We ran LDA on an atomically thin sheet of vanadium disulfide (VS2) and found that its lattice parameter along the a axis is 3.087 Å, its average nearest-neighbor distance ⟨dNN⟩ is 2.307 Å and its thickness between the outermost atoms is 2.929 Å. When trigonal InAl5N5Sb in P3m1 (-2% isotropic strain within the (0001) plane) is calculated with PBEsol, the lattice parameter along the a axis is 3.104 Å, the c is 18.92 Å, the mass per unit volume is 4.646 g cm⁻³, the average nearest-neighbor distance ⟨dNN⟩ is 1.979 Å, the smallest first-neighbour distance of antimony is 2.851 Å and the longest Sb bond length in the first coordination shell is 3.597 Å. We ran PBEsol on tetragonal Zr2AgCuSi4 in P-4m2 and found that its lattice parameter along the a axis is 3.717 Å, its c is 9.168 Å, its mass per unit volume is 6.112 g cm⁻³, its average nearest-neighbor distance ⟨dNN⟩ is 2.610 Å, its smallest first-neighbour distance of silicon is 2.538 Å and its longest Si bond length in the first coordination shell is 2.802 Å. When orthorhombic VHfTa2Ge2 in Amm2 (under 6 GPa) is calculated with r2SCAN, the lattice parameter along the a axis is 4.567 Å, the lattice constant b is 3.471 Å, the c is 12.37 Å, the mass per unit volume is 12.48 g cm⁻³, the average nearest-neighbor distance ⟨dNN⟩ is 2.620 Å and the ⟨dNN⟩ (Ge site, 12-fold coordination) is 2.847 Å. When trigonal vanadium diselenide (VSe2) in P-3m1 is calculated with PBE+D3(BJ), the lattice parameter along the a axis is 3.298 Å, the c is 5.988 Å, the mass per unit volume is 6.150 g cm⁻³, the average nearest-neighbor distance ⟨dNN⟩ is 2.471 Å, the smallest first-neighbour distance of selenium is 2.471 Å and the longest Se bond length in the first coordination shell is 2.471 Å. Measurements on it find a = 3.355, c = 6.108 Å (1T trigonal, powder x-ray diffraction). When In2Ga3AlN6 in Cm (+3% biaxial strain in the (001) plane) is calculated with PBEsol, the lattice parameter along the a axis is 12.43 Å, the lattice constant b is 3.372 Å, the c is 7.687 Å, the mass per unit volume is 5.885 g cm⁻³, the average nearest-neighbor distance ⟨dNN⟩ is 1.977 Å and the smallest first-neighbour distance of gallium is 1.932 Å. We ran PBEsol on trigonal WMo2N3 in P-3m1 and found that its lattice parameter along the a axis is 2.830 Å, its c is 17.05 Å, its mass per unit volume is 11.73 g cm⁻³, its average nearest-neighbor distance ⟨dNN⟩ is 2.160 Å, its smallest first-neighbour distance of nitrogen is 2.154 Å and its longest N bond length in the first coordination shell is 2.178 Å. When monoclinic Sn3S2Se in C2/m (uniaxially strained by -1% along [001]) is calculated with rev-vdW-DF2, the lattice parameter along the a axis is 11.64 Å, the lattice constant b is 4.161 Å, the c is 12.37 Å, the mass per unit volume is 5.535 g cm⁻³, the average nearest-neighbor distance ⟨dNN⟩ is 2.654 Å and the smallest first-neighbour distance of selenium is 2.744 Å. When trigonal Ga3P2As in P3m1 (uniaxially strained by +1.5% along [0001]) is calculated with LDA, the lattice parameter along the a axis is 3.851 Å, the c is 9.602 Å, the mass per unit volume is 4.660 g cm⁻³, the average nearest-neighbor distance ⟨dNN⟩ is 2.361 Å, the smallest first-neighbour distance of arsenic is 2.393 Å and the longest As bond length in the first coordination shell is 2.443 Å. When β-silicon nitride (+0.5% isotropic strain within the (0001) plane) is calculated with PBE, the lattice parameter along the a axis is 7.701 Å, the c is 2.920 Å, the mass per unit volume is 3.107 g cm⁻³, the average nearest-neighbor distance ⟨dNN⟩ is 1.750 Å, the smallest first-neighbour distance of silicon is 1.749 Å and the longest Si bond length in the first coordination shell is 1.754 Å. Measurements on unstrained Si3N4 (β, P63/m) find a = 7.604, c = 2.908 Å and a density of 3.187 g/cm³ (X-ray density). We ran PBE on trigonal Nb4CNS2 in P-3m1 and found that its lattice parameter along the a axis is 3.322 Å, its c is 11.49 Å, its mass per unit volume is 6.981 g cm⁻³, its average nearest-neighbor distance ⟨dNN⟩ is 2.305 Å, its smallest first-neighbour distance of sulfur is 2.625 Å and its longest S bond length in the first coordination shell is 2.636 Å. We ran PBE on trigonal GaAl2 in P-3m1 (uniaxially strained by -1.5% along [0001]) and found that its lattice parameter along the a axis is 2.906 Å, its c is 6.976 Å, its mass per unit volume is 4.027 g cm⁻³, its average nearest-neighbor distance ⟨dNN⟩ is 2.853 Å and its mean transverse strain ε_trans is 0.479 %. We ran PBE on orthorhombic LiFeF4 in Cmmm (remark: not the ground state) and found that its lattice parameter along the a axis is 6.468 Å, its lattice constant b is 6.888 Å, its c is 3.078 Å, its mass per unit volume is 3.360 g cm⁻³ and its average nearest-neighbor distance ⟨dNN⟩ is 1.961 Å. When hexagonal magnesium selenide (MgSe) in P6_3mc is calculated with PBE, the lattice parameter along the a axis is 4.242 Å, the c is 34.53 Å, the mass per unit volume is 3.187 g cm⁻³, the average nearest-neighbor distance ⟨dNN⟩ is 2.594 Å, the smallest first-neighbour distance of magnesium is 2.591 Å and the longest Mg bond length in the first coordination shell is 2.597 Å. When MgSe (halite type, Fm-3m) is measured, the density is 4.27 g/cm³. We ran r2SCAN+D3(BJ) on monoclinic niobium ditelluride in C2/m (+1.6% isotropic strain within the (001) plane) and found that its lattice parameter along the a axis is 14.90 Å, its lattice constant b is 3.725 Å, its c is 9.356 Å, its mass per unit volume is 7.142 g cm⁻³, its average nearest-neighbor distance ⟨dNN⟩ is 2.747 Å and its smallest first-neighbour distance of tellurium is 2.670 Å. Experiment gives NbTe2 (C2/m) a = 19.39, b = 3.64, c = 9.38 Å (powder, X-ray diffraction, on the paper's own axes). Experiment gives unstrained NbTe2 (C2/m) a density of 7.6 g/cm³. We ran PBEsol on orthorhombic InAlAsP in Pmm2 (-2% isotropic strain within the (001) plane) and found that its lattice parameter along the a axis is 3.985 Å, its lattice constant b is 4.010 Å, its c is 5.890 Å, its mass per unit volume is 4.369 g cm⁻³, its average nearest-neighbor distance ⟨dNN⟩ is 2.435 Å and its smallest first-neighbour distance of arsenic is 2.445 Å.